First-principles data

Within r2SCAN+D4, Cs<sub>2</sub>Br<sub>2</sub>Cl<sub>3</sub>F in P3m1, no. 156 (remark: doubtful: it includes the strain energy of another functional's geometry) is found to have an energy of mixing from CsBrF2 and CsBrCl2 in the P63/mmc structure of 15.18 meV/atom.
Within PET-OMAD-S (machine-learned potential), PtPdAgB in R3m, no. 160 is found to have a volume of 13.8 Å³ per atom.
Within DFT-LDA, the (110) surface of ZnAl in P4/mmm (11.9 Å film) is found to have a calculated band gap of 0.00 eV.
Within MS1, the (11-20) RbGaPH surface in P3m1, no. 156 (slab thickness = 3.9 Å) is found to have an electron affinity of 1.20 eV.
Within MS1, the (100) surface of Ta4CS5 in C2/m (21.9 Å film) (remark: doubtful: it includes the strain energy of another functional's geometry) is found to have a surface energy of 0.18 J/m².
the (100) RhPd<sub>2</sub>Cu<sub>5</sub> surface in I4/mmm, no. 139 (slab thickness = 9.5 Å) was studied in GGA-PBEsol, where its surface energy equals 1.92 J/m².
Within optB88-vdW, X2-Y2SiO5 in C2/c (remark: doubtful: it includes the strain energy of another functional's geometry) is found to have a formation energy of -3.67 eV per atom. When it is measured, the formation enthalpy is -2868 kJ/mol (high-temperature drop solution calorimetry).
Within MS-PBEl, the (001) Pt<sub>3</sub>Sn<sub>4</sub> surface in C2/m, no. 12 (slab thickness = 10.8 Å) is found to have a density of states within about 0.2 eV of the Fermi level of 0.498 states/eV per atom.